Computed values

DFT (r2SCAN) run on ScNi in Pm-3m, No. 221 finished: atomic volume = 15.6 Å³ per atom; vs expt.: volume = 15.94 Å³/atom (diffraction)
DFT (PBE) run on K3OCl in Pnma, No. 62 finished: atomic volume = 27.9 Å³ per atom
r²SCAN+U run on BaVO3 in I4/mcm, No. 140 finished: formation energy per atom = -2.88 eV per atom
r²SCAN+rVV10 run on Au2SiS4 in P2/c finished: atomic volume = 24.1 Å³ per atom
r²SCAN+rVV10 run on As5N2S8Br5 in P1 finished: D_calc = 3.22 g/cm3, cohesive energy of the solid = 2.88 eV per atom
DFT (r2SCAN) run on HgCoMn2Se4 in Pmn21, No. 31 finished: magnetic moment = 0.88 μB/atom
DFT (r2SCAN) run on NaAuSb in P63mc, No. 186 finished: formation energy per atom = -0.37 eV per atom
r²SCAN+U run on Ruddlesden–Popper La4Co3O10 in I4/mmm, No. 139 finished: D_calc = 7.12 g/cm3, decomposition energy ΔE_d (compound minus competing phases) = 24 meV atom⁻¹, N(E_F) = 0.06 per eV per atom
r²SCAN+rVV10 run on Sc2VTe4 in Cm, No. 8 finished: formation energy per atom = -1.20 eV per atom
DFT (r2SCAN) run on Rb2Sr(O2)2Ne in I-42d, No. 122 finished: ε_elec from r2SCAN = 2.57
DFT (r2SCAN) run on Sc2Bi in I4/mmm finished: maximum atomic magnetic moment μ_max = 0.67 μB, saturation magnetisation μ_0M_s = 0.26 T, absolute value of the spin polarization at E_F = 44 %, energy of the lowest non-ferromagnetic order relative to the ferromagnetic state = 16 meV per magnetic atom
DFT (r2SCAN) run on CoAsTe in P212121, No. 19 finished: formation energy per atom = -0.20 eV per atom
DFT (r2SCAN) run on Nb3Te in Pm-3n, No. 223 finished: shear modulus = 92 GPa, Young's modulus E = 235 GPa
r²SCAN+rVV10 run on LaMnOTe in P21/m, No. 11 (remark: the magnetic order is undecided) finished: magnetic moment = 0.00 μB/atom
r²SCAN+U+rVV10 run on Mn3PdO8 in R-3m, No. 166 (remark: the magnetic order is undecided) finished: maximum atomic magnetic moment μ_max = 2.72 μB, saturation magnetisation μ_0M_s = 0.82 T, energy of the lowest non-ferromagnetic order relative to the ferromagnetic state = 0.0 meV per magnetic atom
r²SCAN+U run on CdCl2-type cobalt chloride in R-3m, No. 166 finished: atomic volume = 22.1 Å³ per atom; vs expt.: volume = 21.09 Å³/atom (diffraction)